| compound | space group | case | method | remark | result | observed |
|---|---|---|---|---|---|---|
| hexagonal zirconium monoxide | - | - | MACE-MPA-0 (machine-learned potential) | - | volume per atom 13.1 Å³ per atom | ZrO (Fm-3m): volume 12.33 Å³/atom (diffraction) |
| SrSnSe2 | R-3m | (11-20) surface, 6.6 Å film | PBEsol | doubtful: it includes the strain energy of another functional's geometry | surface energy γ 0.68 J/m² | - |
| ordered BaSe0.75S1.25 | #1 | Cl at the S position (site 4 of 5), 1 in 15 | LDA | doubtful | substitution energy -1.21 eV | - |
| Ti3Mo3Al2C4 | P3m1 | neutral Ti vacancy (site 1 of 3), 48-atom cell | PBE | - | electronic density of states near the Fermi level (within about 0.4 eV) 0.466 states/eV per atom | - |
| rocksalt thallium bromide (001) surface | #225 | 10.2 Å film | r2SCAN+SOC | doubtful: it includes the strain energy of another functional's geometry | surface energy γ 0.11 J/m² | - |
| MoCrAl | I4mm | (110) surface, 4.4 Å film | r²SCAN | doubtful | computed energy gap 0.00 eV | - |
| NaLiSi4N6 | Cm | - | PBEsol | - | volume per atom 10.2 Å³ per atom | - |
| Ga2TeSe | R3m | sheet, 2 layers | PBEsol+D3(BJ)+SOC | doubtful | IP 5.19 eV | - |
| lutetium niobate (110) surface | #141 | 7.6 Å film | PBE | doubtful: it includes the strain energy of another functional's geometry | surface energy γ 0.79 J/m² | - |
| SrCa4La3 | Im-3m | - | PBE | - | heat of formation 0.07 eV/atom | - |
| rocksalt indium nitride (001) surface | #225 | 7.0 Å film | r²SCAN | doubtful | vacuum work function 4.31 eV | - |
| hcp Al | P63/mmc | neutral Al vacancy, 48-atom cell | PBEsol | doubtful | electronic density of states near the Fermi level (within about 0.4 eV) 0.432 states/eV per atom | - |
| potassium hydrosulfide (010) surface | #11 | 12.2 Å film | PBEsol | - | IP 4.91 eV | - |
| ordered PbS0.6Se0.4 (010) surface | #71 | 12.2 Å film | HSEsol | - | computed min. direct gap 1.744 eV | - |
| cobalt digermanide (10-10) surface | #164 | 7.9 Å film | PBE | - | electronic density of states near the Fermi level (within about 0.2 eV) 0.707 states/eV per atom; spin polarization around the Fermi energy -27.99 % | - |
| CoNi2Si6 | P-3m1 | neutral Ni-on-Si antisite (next to 1 Co and 3 Ni), 36-atom cell | PBE | - | electronic density of states near the Fermi level (within about 0.4 eV) 0.275 states/eV per atom | - |
| PtNiSi2 (010) surface | #26 | 17.3 Å film | PET-OMat-S (machine-learned potential) | - | surface energy γ 1.83 J/m² | - |
| BiSbSe2Te | #12 | - | PBEsol+D3 | doubtful: the gap is so narrow that the bands may be inverted | conduction-band effective mass 0.10 mₑ | - |
| Mg3SSe2 | P-3m1 | - | r²SCAN | - | computed energy gap 2.55 eV | - |
| ordered Hf0.5Zr0.5O2 (100) surface | #4 | 5.0 Å film | PBE | - | IP 7.33 eV | - |
| La4BiSb (100) surface | #107 | 7.0 Å film | PBE | - | vacuum work function 2.81 eV | - |
| Hf2TaNbRe2 | C2/m | - | PBEsol | - | volume per atom 18.0 Å³ per atom | - |
| GeSiCSn (11-20) surface | #156 | 3.7 Å film | PBE | - | E_vac − E_CBM 4.01 eV | - |
| PdAu (110) surface | #221 | 11.4 Å film | LDA | doubtful: it includes the strain energy of another functional's geometry | surface energy γ 1.83 J/m² | - |